DFT results

[DFT (PBE)] ordered Ge0.25Si0.75O2 (Cmmm), silicon-site gallium (site 1 of 2), sublattice concentration 1/6: cell parameter a = 6.148 angstrom, length of lattice vector b = 6.125 angstrom, unit-cell parameter c = 5.580 angstrom, average distance from the dopant site to its 6 nearest neighbors = 1.948 angstrom, relative change in volume per atom = 3.637 %
[DFT (PBEsol)] C3 Hf4 N1 (Pm-3m), hafnium-site titanium (next to 6 C), sublattice concentration 1/16: electronic density of states near the Fermi level (within about 0.4 eV) = 0.199 states/eV per atom
[DFT (PBE)] Fe1 Ni1, (110) slab, film thickness ~10 Å: electronic density of states near the Fermi level (within about 0.2 eV) = 0.851 states/eV per atom, maximum site-projected spin moment = 2.885 μB
[r2SCAN meta-GGA] F3 Sc1 (R-3c): orientationally averaged electronic relative permittivity ε_r,∞ = 2.124, polarization-averaged long-wavelength refractive index = 1.457, birefringence (n_e − n_o) = 0.000 [expt.: F3 Sc1 (Pm-3m): refractive index 1.401 (at 589 nm)]
[r2SCAN meta-GGA] Cl2 H4 Mn1 O2 (C2/m) (remark: not the ground state): net magnetic moment μ = 0.6 μB/atom
[PET-MAD-S 1.6 (machine-learned potential)] Cd3 Mg1 Se8 Zn4 (P3m1): E_f = -0.9 eV per atom
[GFN1-xTB (tight binding)] Se2 Zr1, selenium-site phosphorus in a sheet, 12.5% P substitution: computed largest spacing between adjacent energy levels near the Fermi level = 0.486 eV, computed gap between the highest occupied and lowest unoccupied levels = 0.000 eV
[DFT (PBEsol)] Cu, (111) slab, film thickness ~10 Å: electronic density of states near the Fermi level (within about 0.2 eV) = 0.329 states/eV per atom
[rev-vdW-DF2] Cr1 Nb1 Se4 (Pmn21), two-dimensional crystal, layer count 2: net magnetic moment μ = 0.4 μB/atom
[rev-vdW-DF2] SnGe3Se4 (P21/m), sheet, 1 layer (remark: doubtful): IP = 4.6 eV
[DFT (PBE)] ordered Mg0.5Zn0.5O(11-20) (P3m1), film thickness 8.2 Å: electron affinity (EA) = 3.4 eV
[r2SCAN meta-GGA] Os1 Sb2, (100) slab, ~9 Å thick, outermost Sb replaced by Bi: work function = 4.4 eV
[vdW-DF2] Nb2S5 (Pmmn), sheet, 1 layer: IP = 6.6 eV
[rev-vdW-DF2] CdI2-type HfS2, sulfur-site nitrogen, sublattice concentration 1/18: computed largest spacing between adjacent energy levels near the Fermi level = 1.132 eV, computed gap between the highest occupied and lowest unoccupied levels = 0.000 eV [expt.: undoped HfS2 (1T, CdI2-type, P-3m1): band gap 1.99 eV (300 K, optical absorption)]
[DFT-LDA] MoVTe4 (Pmma), sheet, 2 layers: work function = 5.2 eV
[DFT-LDA] Hg4Te3S (P-43m) (remark: doubtful): Voigt–Reuss–Hill shear modulus = 10.39 GPa, E_Hill = 29.15 GPa, VRH Poisson's ratio = 0.403, longitudinal sound speed in the polycrystalline material = 2.823 km/s, polycrystalline transverse sound velocity = 1.137 km/s, Debye characteristic temperature from elastic data = 121.5 K